First-principles data

crystal, symmetry, case, functional, remark, result, experiment
MoNi3, P6_3/mmc, -, HSE06, -, atomic volume 11.5 Å³ per atom, MoNi3 (Pmmn): volume 11.90 Å³/atom (diffraction)
omega-phase Ti, -, uniaxial [0001] strain of +1%, HSE12s, -, Fermi velocity averaged over the Fermi surface 2.139 10⁵ m/s; E_strained − E_unstrained 1.742 meV per atom; uniaxial tensile stress (negative in compression) 3.105 GPa, -
Ca2LiGa3Al4, P-4m2, on the lattice of Ca2CuGa3Al4, PET-OMat-S (machine-learned potential), -, bulk modulus B0 58 GPa, -
Mg2CoSn, P6_3/mmc, -0.5% (0001) biaxial strain, GGA-PBEsol, -, density of states within about 0.2 eV of the Fermi energy 0.548 states/eV per atom; E_strained − E_unstrained 0.488 meV per atom; mean in-plane stress σ∥ (positive = tensile) -1.139 GPa, -
Ni4Cu5Sn3, P3m1, +0.5% (11-20) biaxial strain, r²SCAN, -, atomic volume 13.4 Å³ per atom, -
MgCo3V4O12, Im-3, -, GGA-PBEsol, doubtful, E_f -1.92 eV per atom, -
LaGaO3, Pm-3m, -, BEEF-vdW, -, E_f -2.68 eV per atom, -
NiCl2, -, freestanding sheet, GGA-PBEsol, -, mean distance to the closest neighbouring atom 2.357 angstrom; thickness d from the bottommost to the topmost atom 2.579 angstrom; a 3.417 angstrom; mean Ni-site bond distance (CN = 4) 2.357 angstrom, -
MgLu3Rh3Zn2, Amm2, on the lattice of MgY3Rh3Zn2, r²SCAN, -, density of states within about 0.2 eV of the Fermi energy 0.475 states/eV per atom, -
IrMn7, Fm-3m, -, PBEsol+SOC, doubtful, density of states within about 0.2 eV of the Fermi energy 1.544 states/eV per atom; largest atomic spin magnetic moment 0.122 Bohr magnetons; magnitude of the largest atomic orbital magnetic moment 0.004 Bohr magnetons, -
Mg2Sc2S3Te2, P-3m1, -, HSE06+D3, -, calculated energy band gap 2.43 eV, -
Ga2B2As3Sb, P3m1, -, TM, -, density of states within about 0.2 eV of the Fermi energy 0.172 states/eV per atom, -
CH4N2O, P-42_1m, under an applied pressure of 3 GPa, HSE06+D3(BJ), -, CBM effective mass 0.77 m₀, -
CdGe4Se5, I4/mmm, -, optPBE-vdW, -, atomic volume 23.5 Å³ per atom, -
SrGeN2O8, C2/m, -, SOGGA11, -, atomic volume 12.1 Å³ per atom, -
MnGaGe, P4/nmm, +2.4% (001) biaxial strain, WC, -, magnetization M 0.54 Bohr magnetons per atom, "unstrained MnGaGe (P4/nmm): net moment 0.553 μB/atom (at 4.2 K, from the saturation magnetisation)"
Mg2TiO4, I4/mmm, -, HSE03, -, calculated energy band gap 2.90 eV, -
RuPtCuAl3, Pmm2, -, PET-OMat-S (machine-learned potential), -, atomic volume 16.6 Å³ per atom, -
Si2H2Cl4, P2_1/c, -, RS-DDH, -, calculated energy band gap 7.44 eV, -
Ir7NiGe4, C2/m, -, SevenNet-l3i5 (machine-learned potential), -, lowest zone-center optical phonon frequency (negative if imaginary) 48.25 cm-1, -
ScSn2TaO6, Fm-3m, -, r²SCAN, -, directionally averaged hole effective mass (harmonic mean) 0.412 m₀; optical transition energy (median) 5.606 eV, -
Mg5NiIn, P4/mmm, -, r²SCAN, -, calculated energy band gap 0.00 eV, -
Fe7InCN, P4_2/mmc, -, r²SCAN, doubtful: it includes the strain energy of another functional's geometry, E_f 0.14 eV per atom, -
Bi5SbS4Te5, P3m1, +2% (0001) biaxial strain, r2SCAN+D3(BJ), -, calculated minimum vertical band gap 0.346 eV, -